First-principles data

compound & symmetry & system & theory & remark & electron affinity χ [eV] & experiment \\
\hline
ScTaO$_{4}$ & I$\bar{4}$m2 & (100)-oriented surface, 5.9 Å thick & r²SCAN & - & 3.89 & - \\
Bi$_{4}$Sb$_{4}$Se$_{3}$STe$_{8}$ & - & nanosheet & GGA-PBEsol & doubtful & 4.20 & - \\
AlGa$_{2}$As$_{3}$ & Cmc2$_{1}$ & (010)-oriented surface, 3.5 Å thick & GGA-PBEsol & - & 3.49 & - \\
ordered Zn$_{0.5}$Cd$_{0.5}$O & P4/mmm & (110)-oriented surface, 6.9 Å thick & r²SCAN & - & 4.39 & - \\
HfSSe & P3m1 & nanosheet, 1-layer-thick film & r2SCAN+rVV10 & doubtful & 4.97 & - \\
ordered In$_{0.75}$Al$_{0.25}$P & Cm & (010)-oriented surface, 4.1 Å thick & GGA-PBE & - & 3.61 & - \\
BiSeI & Pnma & (010)-oriented surface, 4.2 Å thick & RPBE & - & 4.05 & BiSeI (Pnma): electron affinity 4.1 eV (film, UPS ionisation energy minus the measured optical gap) \\
TiWO$_{5}$ & Pmn2$_{1}$ & (100)-oriented surface, 7.6 Å thick & GGA-PBEsol & - & 4.95 & - \\
Pb6S3Se2Te & C2/m & (100) surface, 19.2 Å film & GGA-PBEsol & - & 4.21 & - \\
ordered Cd$_{0.5}$Zn$_{0.5}$Te & R3m & (11$\bar{2}$0)-oriented surface, 8.8 Å thick & PBE0@PBE & - & 2.98 & - \\
cubic GaN & - & (110)-oriented surface, 7.9 Å thick & GGA-PBEsol & - & 4.25 & GaN (wurtzite, P63mc): electron affinity 4.1 eV (298 K) \\
Li$_{2}$TaNbO$_{6}$ & R$\bar{3}$ & (11$\bar{2}$0)-oriented surface, 10.4 Å thick & WC & - & 3.67 & - \\
K$_{2}$NaAlF$_{6}$ & Fm$\bar{3}$m & (110)-oriented surface, 8.6 Å thick & HSE06@PBE & - & 1.87 & - \\
rock-salt AlN & - & (001)-oriented surface, 6.1 Å thick & r²SCAN & - & 1.26 & AlN (wurtzite, P63mc): electron affinity 1.9 eV (298 K) \\
CdMnCl$_{4}$ & P2/m & nanosheet, 1-layer-thick film & HSE & - & 3.33 & - \\
WHfO$_{4}$ & Pmn2$_{1}$ & (100)-oriented surface, 9.1 Å thick & r²SCAN & - & 2.74 & - \\
Bi$_{5}$SbTe$_{3}$Se$_{6}$ & - & nanosheet & LDA & doubtful & 5.01 & - \\
LiNbO2 & P63/mmc & (11-20) surface, 7.2 Å film & r²SCAN & - & 2.50 & - \\
defect stannite ZnIn$_{2}$Se$_{4}$ & - & (101)-oriented surface, 5.1 Å thick & r²SCAN & - & 4.80 & - \\
Rh$_{2}$S$_{3}$ & - & film, in (0001) orientation,, ca. 8 Å thick, outermost rhodium exchanged for indium & rSCAN & - & 4.43 & - \\
ZrTiO4 & P2/c & (001) surface, 10.2 Å film & GGA-PBE & - & 3.59 & - \\
La3LuO6 & Cm & (010) surface, 7.7 Å film & r²SCAN & - & 0.99 & - \\
1T-SnSe$_{2}$ & P$\bar{3}$m1 & nanosheet, 4 monolayers & HSE06@PBE & - & 5.11 & SnSe2 (P-3m1): electron affinity 5.18 eV (n-type) \\
MgTiO$_{3}$ & - & film, in (0001) orientation,, ca. 9 Å thick, outermost titanium exchanged for silicon & LAK & - & 3.66 & - \\